CdZn$_7$Te$_8$ (R3m) by r²SCAN => calculated band-gap energy 1.3 eV
SiO$_2$ (P6$_2$22) by r²SCAN => calculated band-gap energy 6.2 eV [expt.: SiO2 (phase not stated): band gap 9.0 eV (300 K)]
GeBi$_2$Se$_2$Te$_2$, ultrathin sheet by r²SCAN => calculated band-gap energy 0.9 eV
Pb$_3$Zr$_2$SnO$_9$ (P4mm), constrained to the Pb$_3$Ti$_2$SnO$_9$ lattice by GGA-PBE => calculated band-gap energy 2.3 eV
Ga$_7$AlN$_2$As$_6$ (R3m), constrained to the Ga$_7$AlN$_2$P$_6$ lattice by GGA-PBE => calculated band-gap energy 0.0 eV
Cs$_2$Pb$_2$Cl$_3$Br$_3$ (P-4m2), +2% (001) biaxial strain, out-of-plane dimension fixed by HSE06@PBE => calculated band-gap energy 2.3 eV [expt.: unstrained CsPbBr1.5Cl1.5 (alloy, Pnma): band gap 2.72 eV]
AlNbO$_4$ (P2$_1$/c) by GGA-PBE => calculated band-gap energy 1.7 eV
In$_2$SeS (P-6m2), +2% (0001) biaxial strain, out-of-plane dimension fixed by rev-vdW-DF2 (remark: doubtful: the gap is so narrow that the bands may be crossed or inverted) => calculated band-gap energy 0.1 eV
Sr2TiSnO6 (P4/mmm) by r²SCAN => calculated band-gap energy 2.3 eV
GeSi$_9$ (I-4), -2.4% (001) biaxial strain, out-of-plane dimension fixed by HSEsol => calculated band-gap energy 0.9 eV
In$_4$P$_3$As (P-4m2) by HSE06 => calculated band-gap energy 0.9 eV
alpha-NaH$_2$N by HSE06@PBE => calculated band-gap energy 3.3 eV
ZnSe by GW (G0W0 from PBE) => calculated band-gap energy 2.4 eV [expt.: band gap 2.67 eV (300 K, direct)]
Ga2NAs (P3m1) by HSE06 => calculated band-gap energy 0.0 eV
GaIn$_3$N$_4$ (P-43m) by GGA-PBEsol => calculated band-gap energy 0.0 eV
MnPtAs (P-62m), magnetic ordering: ferromagnetic by r²SCAN => calculated band-gap energy 0.0 eV
In$_3$GaP$_4$ (P-43m) by GGA-PBEsol => calculated band-gap energy 0.8 eV [expt.: In0.75Ga0.25P (P63mc): band gap 1.6 eV (nanostructure, 10 K, photoluminescence assigned to band-to-band emission)]
Hf$_4$TiC$_5$ (Immm) by WC => calculated band-gap energy 0.0 eV
Y$_4$N$_3$F$_3$ (C2) by GGA-PBE => calculated band-gap energy 1.7 eV
Sn$_2$Ge$_2$Se$_5$S$_3$, ultrathin sheet, biaxial in-plane strain ε = +1.2% by GGA-PBE => calculated band-gap energy 0.5 eV
Zr$_2$V$_3$C$_2$N$_3$ (I4mm) by LDA => calculated band-gap energy 0.0 eV
NbN (I4$_1$md) by AM05 => calculated band-gap energy 0.2 eV [expt.: NbN (phase not stated): band gap 0 eV (a metal, no gap)]
Sn$_3$CdO$_4$ (Cm), constrained to the Sn$_3$GeO$_4$ lattice by r²SCAN0 => calculated band-gap energy 1.8 eV
In$_4$Se$_3$S (P3m1), -2% (0001) biaxial strain by HSE06 => calculated band-gap energy 1.6 eV